half-Heusler ScPdSb: theory against experiment

Band gap
- calculated, GGA-PBEsol: 0.29 eV
- calculated, GLLB-SC: 0.21 eV
- calculated, GGA-PBE: 0.28 eV
- calculated, GW (G₀W₀@PBE): 0.47 eV
- calculated, rSCAN: 0.34 eV
- calculated, mBEEF: 0.36 eV
- calculated, HSE: 0.47 eV
- calculated, vdW-DF-C09: 0.27 eV
- calculated, PBEsol+DMFT: 0.21 eV
- calculated, mBJ: 0.30 eV
- calculated, r²SCAN: 0.33 eV
- calculated, PBEsol+SOC: 0.23 eV
- calculated, GW (G₀W₀@PBEsol): 0.45 eV
- calculated, LDA: 0.32 eV
- expt.: 0.23 eV